Computed values

| Compound | Symmetry | Case | Method | Remark | Result | measured |
|---|---|---|---|---|---|---|
| HfTaNbN3 | I4mm | - | PBE+rVV10L | - | average DOS within approximately ±0.2 eV of the Fermi level 0.366 states/eV per atom | - |
| hexagonal IrPt | P$\bar{6}$m2 | - | DFT-r2SCAN | doubtful | phonon contribution to the basal-plane electrical resistivity at 300 K 23.72 μΩ-cm | - |
| purple plague (AuAl$_{2}$) | Fm$\bar{3}$m | biaxially strained by +1.6% in the (110) plane | PET-OMat-S (machine-learned potential) | - | cell volume per atom 18.6 Å^3/atom | unstrained AuAl2 (Fm-3m): volume 18.00 Å³/atom (diffraction) |
| Li3Sb | Fm-3m | +3.6% shear strain between [001] and [110] | DFT-r2SCAN | - | average distance from each atom to its closest neighbor 2.779 Å; minimum first-shell distance around Sb 2.777 Å; distance from Sb to its farthest first-shell neighbor 2.887 Å | - |
| CsCl-type RuSi | Pm-3m | -0.75% uniaxial strain along [110] | DFT-PBE | - | strain energy 0.417 meV/atom; uniaxial stress (tension positive) -1.569 GPa | - |
| rock-salt ScAs | - | at a pressure of 2 GPa | DFT-PBEsol | - | cell volume per atom 19.4 Å^3/atom | ScAs (Fm-3m) at ambient pressure: volume 20.39 Å³/atom (diffraction) |
| tetragonal CaCuO$_{2}$ | P4/mmm | - | SevenNet-l3i5 (machine-learned potential) | - | formation enthalpy -1.78 eV per atom | - |
| Li₂PtCl₆ | Fm-3m | - | DFT-PBEsol | - | theoretical bandgap energy 1.49 eV | - |
| trigonal CdBi$_{2}$O$_{6}$ | P$\bar{3}$1m | - | PET-OMat-S (machine-learned potential) | - | c$_{44}$ 27.42 GPa; Poisson's ratio ν$_{H}$ in the Hill approximation 0.329; isotropic aggregate V$_{P}$ 4.178 km s⁻¹; isotropic aggregate V$_{S}$ 2.109 km s⁻¹; Debye temperature Θ$_{D}$ from the average sound velocity 285.8 K | - |
| tetragonal CaNiBN | P4/nmm | - | DFT-PBEsol | - | average DOS within approximately ±0.2 eV of the Fermi level 0.146 states/eV per atom | - |
| zinc-blende AlP | - | biaxially strained by +1% in the (001) plane | RPBE | - | cell volume per atom 21.6 Å^3/atom | - |
| rhombohedral Al$_{2}$S$_{3}$ | R$\bar{3}$c | - | DFT-PBEsol | - | bulk modulus K 103 GPa | - |
| trigonal Ca$_{3}$Cd$_{2}$Hg | P$\bar{3}$m1 | - | PET-OMAD-S (machine-learned potential) | - | Hill shear modulus 20.39 GPa; E$_{VRH}$ 51.69 GPa; maximum phonon frequency at Γ (simulation cell) 176.2 cm-1; energy relative to the composition-weighted average of CaHg and CaCd in their Pm$\bar{3}$m forms 1.265 meV/atom; Poisson's ratio ν$_{H}$ in the Hill approximation 0.268; isotropic aggregate V$_{P}$ 3.348 km s⁻¹ | - |
| rhombohedral GaBP$_{2}$ | R3m | applied [0001]–[1$\bar{1}$00] shear of +3.6% | DFT-PBEsol | - | isotropic aggregate V$_{S}$ 4.532 km s⁻¹; Debye temperature Θ$_{D}$ from the average sound velocity 597.1 K | - |
| orthorhombic YNiC$_{2}$ | Amm2 | - | DFT-r2SCAN | - | average DOS within approximately ±0.2 eV of the Fermi level 0.270 states/eV per atom; ⟨v$_{F}$⟩ 4.014 10⁵ m/s; direction-averaged Drude plasma frequency 3.231 eV; directionally averaged resistivity–mean free path product 21.03 10⁻¹⁶ Ω m² | - |
| trigonal TaNbC$_{2}$ | P$\bar{3}$m1 | - | DFT (LDA) | doubtful: it includes the strain energy of another functional's geometry | formation enthalpy -0.28 eV per atom | - |